DFT results

Formula; Space group; Functional; Cell volume per atom [Å^3/atom]; experimental value
CsAg2PaTe2S2; #12; r²SCAN; 31.5; -
Pt3Ge2; #62; r²SCAN; 16.1; volume = 15.83 Å³/atom (diffraction)
Li2Cd29Sn2Te32; P-4m2; r²SCAN; 35.3; -
LiHgZn3InS6; #1; r²SCAN; 21.5; -
Sr3P4O13; P-1; r²SCAN; 13.5; volume = 13.49 Å³/atom (diffraction)
NaB13C2; Imma; r²SCAN; 7.8; -
Zr6CuSi8S4; #63; r²SCAN; 16.7; -
Cs6As2Se7; P-1; HSE06+D3; 37.0; -
Y5Ga4; #62; r²SCAN; 24.9; -
Tl2Ge5S6; #14; vdW-DF3-opt2; 23.1; -
Ca2Mg3H2Si2O8; #14; r²SCAN; 11.8; -
HfSn2O6; #31; HSE06; 12.2; -